First-principles data

* tetragonal BiOBr in P4/nmm, No. 129: r2SCAN meta-GGA a-axis lattice constant 3.927 Å, cell length c 8.532 Å [measured: a = 3.93, c = 8.13 Å (E0_1 type)]
* wurtzite CdS in P6₃mc, No. 186: r2SCAN+rVV10 theoretical lowest direct bandgap 1.61 eV [measured: band gap = 2.4 eV (295 K)]
* GdRh2 in Fd-3m: r2SCAN meta-GGA formation energy -0.74 eV/atom [measured: formation enthalpy = -196.2 kJ/mol (powder, direct synthesis calorimetry)]
* Sc₅Pb₃ in P6₃/mcm, No. 193: revPBE+D3 atomic volume 23.2 Å³ per atom [measured: volume = 23.90 Å³/atom (diffraction)]
* Tm2ZnS4 in Pnma: r2SCAN0 (remark: 4f levels left out) theoretical lowest direct bandgap 4.31 eV [measured: band gap = 3.6 eV (olivine type)]
* α-WB in I41/amd: r2SCAN+D3 formation energy -0.41 eV/atom [measured: formation enthalpy = -63 kJ/mol (α, tetragonal Bg α-MoB-type, 298 K)]
* NbSe₃ in P2₁/m, No. 11: LAK, Reuss's bound, as under hydrostatic pressure bulk elastic modulus 28 GPa
* NH4Cl in P-43m: revPBE atomic volume 10.5 Å³ per atom
* gamma-tungsten oxide (W₁₈O₄₉): HSE06 hybrid DFT a-axis lattice constant 14.028 Å, b-axis lattice constant 3.770 Å, cell length c 17.681 Å, interaxial angle β 110.58 degrees [measured: a = 18.318, b = 3.783, c = 14.028 Å (diffraction structure refinement, on the paper's own axes)]
* cryolite-type K₃YF₆ in P2₁/c, No. 14: HSE06 hybrid DFT theoretical lowest direct bandgap 8.68 eV
* BiTeI in P3m1: PBE+D3 (remark: without LO-TO splitting) top zone-centre optical mode 151 cm⁻¹ [measured: highest zone-centre phonon = 150 cm⁻¹ (trigonal layered ambient-pressure phase, single crystal, polarised Raman spectroscopy)]
* tetragonal BaWO₄: vdW-DF-cx (remark: without LO-TO splitting) top zone-centre optical mode 918 cm⁻¹ [measured: highest zone-centre phonon = 926 cm⁻¹ (scheelite, single crystal, 300 K, Raman scattering)]
* MgAgAs-type ErPdSb: AM05 atomic volume 22.5 Å³ per atom
* CdSb in Pbca: B3LYP bulk elastic modulus 35 GPa
* H-phase Ti₂AlN: DFT (PBEsol) longitudinal acoustic velocity (v_L) 8.69 km s⁻¹, shear-wave speed 5.32 km s⁻¹, Debye temperature T_D 746 K [measured: longitudinal speed of sound = 8553 m/s (211 MAX phase), transverse speed of sound = 5328 m/s (211 MAX phase), Debye temperature = 740 K (211 MAX phase, from elastic constants)]
* TiOBr in Pmmn: revPBE+D3 formation energy -2.04 eV/atom